Simulation summary

crystal & symmetry & case & functional & remark & maximum zone-center phonon frequency (no LO-TO splitting) [cm^-1] & observed \\
\hline
Pd-In compound Pd$_{2}$In$_{3}$ & P$\bar{3}$m1 & (0001) biaxial strain, ε$_{∥}$ = -2.4%, ε$_{⊥}$ = 0 & HSE06 & doubtful: the k-mesh, or the interpolation on it, may be too coarse; without LO-TO splitting & 194 & - \\
SiGe$_{4}$C & P3m1 & external pressure of 6 GPa & PET-OMat-S (machine-learned potential) & without LO-TO splitting & 645 & - \\
In$_{2}$GaP$_{2}$As & I$\bar{4}$m2 & (001)-plane biaxial strain: +1.5% & PBEsol & without LO-TO splitting & 318 & - \\
Pb2TiSe2S2 & Fmm2 & on the lattice of Cd2TiSe2S2 & PBEsol & without LO-TO splitting & 396 & - \\
Mo-Pt-Cu compound Mo$_{6}$PtCu & Pm$\bar{3}$ & - & PBEsol & without LO-TO splitting & 270 & - \\
aluminium oxide & P6$_{3}$/mmc & - & BLYP & without LO-TO splitting & 781 & Al2O3 (corundum, R-3c): highest zone-centre phonon = 751 cm⁻¹ (ceramic, Raman backscattering) \\
Pb3S2Se & Cmcm & - & PBEsol & without LO-TO splitting & 210 & - \\
Ti$_{2}$HgCl$_{4}$ (titanium mercury chloride) & C2/m & external pressure of 2 GPa & r2SCAN+D3(BJ) & without LO-TO splitting & 407 & - \\
strontium acetylide & P4$_{2}$/mnm & - & rVV10 & without LO-TO splitting & 1887 & SrC2 (I4/mmm): highest zone-centre phonon = 1850 cm⁻¹ (powder) \\
CaN$_{2}$Cl$_{2}$ & C2/m & (001) biaxial strain, ε$_{∥}$ = +2.4%, ε$_{⊥}$ = 0 & MACE-MPA-0+D3(BJ) (machine-learned potential) & without LO-TO splitting & 2396 & - \\
ordered Mg$_{0.75}$Hg$_{0.25}$O & Cmmm & - & PBEsol & without LO-TO splitting & 560 & - \\
ordered Ba$_{0.25}$Sr$_{0.75}$O & Pm$\bar{3}$m & (001)-plane biaxial strain: -1% & HSE06 & without LO-TO splitting & 314 & - \\